HISS predicts that 2H-NbSe<sub>2</sub> in P6<sub>3</sub>/mmc (biaxial ε<sub>∥</sub> = +3%, (0001) plane) has a calculated band gap of 0.00 eV. Measurements on unstrained NbSe2 (P63/mmc) find a band gap of 0 eV (a metal, no gap).
HSE06 gives SrScPt<sub>2</sub>Ga<sub>4</sub> in Amm2 (remark: doubtful: it includes the strain energy of another functional's geometry) a formation energy of -0.83 eV per atom.
r2SCAN predicts that CuCd<sub>2</sub>AlS<sub>4</sub> in I-4 has a hole mass (harmonic mean over directions) of 0.631 m_e.
OFR2 predicts that HfRuCoZn in F-43m has a density of states within about 0.2 eV of the Fermi level of 0.928 states/eV per atom and a mean Fermi velocity of 3.007 10⁵ m/s.
LMBJ predicts that B<sub>2</sub>CS in I-42d has a mean electron effective mass of 0.38 electron masses.
r2SCAN predicts that orthorhombic Cu<sub>3</sub>Ge (-1.5% [001] uniaxial strain) has a longest distance from Cu to its first shell of neighbours of 2.654 Å and a mean transverse strain of 0.573 %.
r2SCAN+SOC predicts that AgCu<sub>2</sub>Sn in I-4m2 (same cell size and shape as AgCu<sub>2</sub>Al) has a calculated band gap of 0.00 eV.
PBEsol on HSE06 bands + spin-orbit coupling gives YInN2 in Pmn21 an electron mobility at 300 K (mean over directions) of 630.2 cm²/(V s) and a hole mobility at 300 K (mean over directions) of 15.77 cm²/(V s).
MACE-MPA-0 (machine-learned potential) gives InAl3P3As in Pm a formation energy of -0.49 eV per atom.
r2SCAN predicts that Sb<sub>2</sub>O<sub>2</sub>Se in I4/mmm has a volume of 16.9 Å³ per atom.
r2SCAN predicts that TiTaAgAl in Pmmm has a density of states within about 0.2 eV of the Fermi level of 0.731 states/eV per atom, a mean Fermi velocity of 3.936 10⁵ m/s, a Drude plasma energy (mean over directions) of 4.564 eV and a resistivity times mean free path, ρλ (mean over directions) of 11.23 10⁻¹⁶ Ω m².
PET-MAD-S 1.6 (machine-learned potential) predicts that VRuAs in F-43m has a formation energy of -0.44 eV per atom.
HSE06 gives LaCoSi<sub>3</sub> in I4mm a density of states within about 0.2 eV of the Fermi level of 0.279 states/eV per atom.
PBEsol predicts that ordered In<sub>0.5</sub>Ga<sub>0.5</sub>AlO<sub>3</sub> in R-3 (-0.5% [0001] uniaxial strain) has a lowest optical phonon at the zone centre (negative if imaginary) of 120.4 cm⁻¹, a mean lattice thermal conductivity at 300 K of 9.240 W/(m K), a lattice thermal conductivity across the c axis at 300 K of 10.24 W/(m K), a lattice thermal conductivity along the c axis at 300 K of 7.244 W/(m K) and a mean lattice thermal conductivity at 300 K with a single isotope of each element of 9.259 W/(m K).
GAM gives chalcopyrite AgInS<sub>2</sub> (biaxial ε<sub>∥</sub> = -1.5%, (001) plane) an energy relative to the unstrained cell of 1.758 meV/atom and a mean in-plane stress, positive in tension of -0.659 GPa.
LDA predicts that RuAl2 in Fddd (remark: doubtful: the gap is so narrow that the bands may be crossed or inverted) has a calculated band gap of 0.06 eV. In experiments on it, the band gap is 0.3 eV (polycrystal, 95% dense, Arrhenius fit of resistivity above 500 K).